Calculations on orthorhombic HfMoTa [Imma, #74] with PBEsol yield a cell volume per atom of 18.4 Å³ per atom.

With r2SCAN, we obtain for scheelite-type INaO4 a cell volume per atom of 13.8 Å³ per atom. In the lab, it shows a volume of 14.18 Å³/atom (diffraction).

Calculations on LaCuOS [P4/nmm] with r2SCAN+rVV10 yield a cell volume per atom of 16.6 Å³ per atom. As measured, it has a volume of 17.00 Å³/atom (diffraction).

With r2SCAN, we obtain for hexagonal ordered W0.5Mo0.5B2 [P-6m2, #187] a cell volume per atom of 9.5 Å³ per atom.

Calculations on orthorhombic CaLaLiSe3 [Cmcm, #63] with r2SCAN+rVV10 yield a cell volume per atom of 26.1 Å³ per atom.

Calculations on hexagonal CSbTi2 [P63/mmc, #194] with PBEsol yield a cell volume per atom of 14.5 Å³ per atom.

With r2SCAN+rVV10, we obtain for CsAgBr2 [Cmcm] a cell volume per atom of 33.0 Å³ per atom. In experiments on CsAgBr2 (Cmcm), the volume is 33.86 Å³/atom (diffraction).

Calculations on wolframite InNbO4 with r2SCAN yield a cell volume per atom of 12.1 Å³ per atom. As measured, InNbO4 (P2/c) has a volume of 11.96 Å³/atom (diffraction).

Calculations on Rb2PtH3I3 [P31m] with r2SCAN+rVV10 yield a cell volume per atom of 28.9 Å³ per atom.

Calculations on RhSiS [P21/c] with r2SCAN yield a cell volume per atom of 15.6 Å³ per atom.

Calculations on tetragonal Au4Pd [I4/m, #87] with r2SCAN yield a cell volume per atom of 16.9 Å³ per atom.

Calculations on orthorhombic LaRuSi2 [Cmcm, #63] with r2SCAN yield a cell volume per atom of 19.4 Å³ per atom.